DFT results

When AgInSe2 (I-42d) is measured, the highest zone-centre phonon is 219 cm⁻¹ (single crystal, polarised far-infrared reflectivity at room temperature). AgInSe2 [P4_2/m, no. 84] was studied in SevenNet-0 (machine-learned potential) (remark: without LO-TO splitting), where its maximum zone-center phonon frequency (no LO-TO splitting) equals 230 cm-1. Ti2RuNi2Si5 [I4mm, no. 107] (I4mm-type order, 56% pairs of dissimilar atoms) was studied in r²SCAN, where its V/N equals 12.7 Å^3/atom. FePt4Ni4 [I4/mmm, no. 139] was studied in GGA-PBEsol, where its V/N equals 12.7 Å^3/atom. In experiments on SnSSe (alloy, P-3m1), the band gap is 1.59 eV (nanostructure, diffuse reflectance). SnSSe [Pbcm, no. 57] was studied in r2SCANh, where its theoretical Eg equals 2.63 eV. C4H9N5 [C2/c, no. 15] (-1.5% (001) biaxial strain, out-of-plane dimension fixed) was studied in rVV10 (remark: doubtful), where its directionally averaged hole effective mass (harmonic mean) equals 3.632 m0. Within GGA-PBE, ScRh3Co3Ge4 [P-6m2, no. 187] is found to have a maximum local spin moment of 0.000 μB. ordered K0.25Rb0.75I [Cmmm, no. 65] was studied in r2SCAN-L, where its directionally averaged hole effective mass (harmonic mean) equals 1.228 m0. Within rSCAN, ordered HgGeP0.5As1.5 [C2, no. 5] (biaxially strained by +1% in the (001) plane) is found to have a theoretical Eg of 0.00 eV. ZrAu2Al [P6_3/mmc, no. 194] (biaxially strained by -2.4% in the (0001) plane) was studied in r²SCAN, where its relative change in the (0001) interplanar spacing equals 2.936 %. BaPtPb [P2_13, no. 198] was studied in PET-MAD-S 1.6 (machine-learned potential), where its vL (polycrystal) equals 2.542 km s⁻¹, its isotropic aggregate VS equals 1.097 km s⁻¹ and its elastic Debye temperature θD equals 115.7 K. Sr2NiPtO6 [P-3m1, no. 164] was studied in GGA-PBEsol (remark: doubtful), where its orientationally averaged electronic relative permittivity εr,∞ equals 6.147 and its static refractive index n(0) averaged over directions equals 2.479. Within r²SCAN, SrPb5Se6 [C2/m, no. 12] is found to have a V/N of 29.8 Å^3/atom.